formula & symmetry & case & experiment & functional & remark & result \\
\hline
beta-tellurium dioxide & - & +1.6% uniaxial strain along [001], other dimensions held & unstrained TeO2 (Pbca): optical gap 3.7 eV (optical absorption) & EV93 & - & calculated direct band gap 2.671 eV \\
C18H10Cl2O2S2 & P-1 & at 4.5 GPa & C18H10Cl2O2S2 (P-1) at ambient pressure: optical gap 2.08 eV (295 K, optical spectroscopy) & GW (G0W0@HSE06) & - & calculated direct band gap 2.803 eV \\
B2PAs & R3m & +2.4% biaxial strain in the (10-10) plane & - & GLLB-SC & - & calculated direct band gap 2.940 eV \\
Na2H16SO12 & P-1 & +2.25% biaxial strain in the (001) plane & - & TASK & - & calculated direct band gap 8.156 eV \\
PbFCl-type CaFCl & - & +2.4% biaxial strain in the (001) plane, other dimensions held & - & DFT-LDA & - & calculated direct band gap 5.486 eV \\
LiAgCrO4 & I-4 & +3.6% uniaxial strain along [001] & - & GW (G0W0@HSE06) & - & calculated direct band gap 4.818 eV; median energy of optical transitions 8.445 eV \\
Cs2PbTe2 & Ibam & -2.4% biaxial strain in the (001) plane & - & r2SCAN meta-GGA & - & calculated direct band gap 2.012 eV \\
Sc4N2Te3 & Pnma & -3% uniaxial strain along [100] & - & r2SCAN meta-GGA & - & calculated direct band gap 1.324 eV \\
GaIn3P3As & Pm & - & - & HSE06 hybrid DFT & - & calculated direct band gap 1.070 eV \\
Ba3CdO4 & Amm2 & - & - & HSE06 hybrid DFT & - & calculated direct band gap 1.564 eV; median energy of optical transitions 9.107 eV \\
C3H4I2O2 & P21/c & at 1.5 GPa & - & DD-RSH-CAM & - & calculated direct band gap 5.151 eV \\
CsScS2 & P63/mmc & - & - & revM06 & - & calculated direct band gap 4.954 eV \\
C4H10N12O8 & C2/c & at 3 GPa & - & r2SCAN+D4 & - & calculated direct band gap 3.538 eV \\
Sn3Br4I2 & P-3m1 & - & - & rev-vdW-DF2 & - & calculated direct band gap 1.803 eV \\
cesium hexabromotantalate(V) & C2/m & on the lattice of CsTaCl6 & - & DFT-LDA & - & calculated direct band gap 1.774 eV \\
C2H6Br5SeTa & Cmc21 & - & - & optB88-vdW & - & calculated direct band gap 2.012 eV \\
Pb4H6Cl10Si4 & P-1 & at 3 GPa & - & rVV10 & - & calculated direct band gap 1.416 eV \\
beryllium diphosphide & P21/c & at 5 GPa & - & TASK & - & calculated direct band gap 1.401 eV \\
Ge2Si3 & Imma & -2% biaxial strain in the (010) plane & - & r2SCAN meta-GGA & - & calculated direct band gap 0.269 eV \\
ZnHgS2 & P3m1 & at 2 GPa & - & HSE06@PBE & - & calculated direct band gap 1.451 eV \\
Ba3Al2O6 & I4/mmm & - & - & r2SCANh & - & calculated direct band gap 2.752 eV; median energy of optical transitions 11.02 eV \\
corundum-type In2O3 & R-3c & +0.75% shear strain between [0001] and [1-100] & unstrained In2O3 (bixbyite, Ia-3): optical gap 3.71 eV & r2SCAN0 & - & calculated direct band gap 3.878 eV \\
C16H8N2 & P-1 & at 0.5 GPa & - & HSE06+D3 & - & calculated direct band gap 2.190 eV \\
CaSnSb2O8 & C2/m & on the lattice of SrSnSb2O8 & - & HSE06 hybrid DFT & - & calculated direct band gap 3.097 eV \\
C14H14N4O6 & P-1 & at 3 GPa & - & TPSSh & - & calculated direct band gap 3.054 eV \\
barium nickelate & P63mc & +2% biaxial strain in the (10-10) plane & - & DD-PBE0 & - & calculated direct band gap 3.040 eV \\
BClBrI & P21/m & +0.5% biaxial strain in the (010) plane & - & r2SCAN meta-GGA & - & calculated direct band gap 3.991 eV \\
GaBr2 & C2/m & at 6 GPa & - & GW (G0W0@r2SCAN) & - & calculated direct band gap 4.419 eV; median energy of optical transitions 8.815 eV \\
fergusonite yttrium tantalate & C2/c & - & band gap 5.0 eV (transmittance) & HSE06@PBE & - & calculated direct band gap 6.048 eV \\
carbon ditelluride & P42/mnm & at 3 GPa & - & r2SCAN+SOC & - & calculated direct band gap 0.546 eV \\
Ba2PbTe3 & P-3m1 & -2% biaxial strain in the (0001) plane & - & HLE16 & - & calculated direct band gap 2.664 eV \\
tetragonal palladium(II) fluoride & - & started as Pnnm & - & HSE12s & doubtful & calculated direct band gap 0.783 eV \\